Computed values

| Formula | Symmetry | Case | Functional | Remark | Result | experimental value |
|---|---|---|---|---|---|---|
| GaYBaS4 | P21/m, no. 11 | free carriers (electrons) | r2SCAN with spin–orbit coupling | - | maximum S²σ/τ at 300 K 3.5 ×10¹⁰ W/(m K² s); maximum S²σ/τ at 600 K 9.3 ×10¹⁰ W/(m K² s); maximum S²σ/τ at 900 K 16 ×10¹⁰ W/(m K² s) | - |
| Cu4NiSi2S7 | P1 | - | r²SCAN | - | atomic volume 17.4 Å^3/atom | Cu4NiSi2S7 (C2): volume = 17.69 Å³/atom (diffraction) |
| SnAl2Ga3La3O14 | P321, no. 150 | calculated at 300 K | r²SCAN | - | κL 1.3 W m⁻¹ K⁻¹; lattice thermal conductivity without isotope scattering 1.3 W m⁻¹ K⁻¹; κL at 100 nm grain size 1.3 W m⁻¹ K⁻¹; lattice contribution to the thermal diffusivity 0.56 mm²/s; CV per unit volume 2.37 MJ/(m³ K); heat-capacity-weighted anharmonic linewidth-to-frequency ratio in percent 4.7 | - |
| Co2GeS4 | Fd-3m, no. 227 | - | r²SCAN | - | first moment of the normalized cobalt partial phonon density of states 206 1/cm; first moment of the normalized germanium partial phonon density of states 169 1/cm; first moment of the normalized sulfur partial phonon density of states 247 1/cm | - |
| Dy2NiAs2 | P63/mmc | holes | r2SCAN with spin–orbit coupling | The undoped crystal's own electrons and holes change the coefficient by 10 μV/K or more up to 10²¹ per cm³ at 300 K, up to 10²¹ at 600 K and up to 10²¹ at 900 K, and the second set's often at heavier doping and lower temperature too. Those values, of which some even have their sign reversed, hang on the overlap, and on giving electrons and holes the same relaxation time. r2SCAN can close a real gap. In the DFT code and without spin-orbit coupling, HSE06 gives these bands no gap | thermopower at 900 K for a doping level of 1e+18 cm⁻³ -24 μV/K; thermopower at 900 K for a doping level of 1e+19 cm⁻³ -24 μV/K; thermopower at 900 K for a doping level of 1e+20 cm⁻³ -22 μV/K; thermopower at 900 K for a doping level of 1e+21 cm⁻³ -9 μV/K | - |
| BaSe2F10 | C2/c, no. 15 | mobile holes (h⁺) | HSE06 with spin–orbit coupling | - | thermopower at 300 K for a doping level of 1e+18 cm⁻³ 754 μV/K; thermopower at 300 K for a doping level of 1e+19 cm⁻³ 556 μV/K; thermopower at 300 K for a doping level of 1e+20 cm⁻³ 359 μV/K; thermopower at 300 K for a doping level of 1e+21 cm⁻³ 166 μV/K | - |
| PbDyCuSe3 | Pnma | - | r²SCAN | - | root-mean-square displacement of Pb along one axis at 0 K 0.047 angstrom; root-mean-square displacement of Dy along one axis at 0 K 0.036 angstrom; root-mean-square displacement of Cu along one axis at 0 K 0.054 angstrom; root-mean-square displacement of Se along one axis at 0 K 0.043 angstrom | - |
| Ni5Al3 | Cmmm | - | r²SCAN | - | rms displacement of Ni along the a axis at 298 K 0.071 angstrom; u_rms(Ni) along b at 298 K 0.067 angstrom; r.m.s. amplitude of thermal vibration of Ni along the c-axis at T = 298 K 0.067 angstrom; rms displacement of Al along the a axis at 298 K 0.074 angstrom; u_rms(Al) along b at 298 K 0.069 angstrom; r.m.s. amplitude of thermal vibration of Al along the c-axis at T = 298 K 0.066 angstrom | - |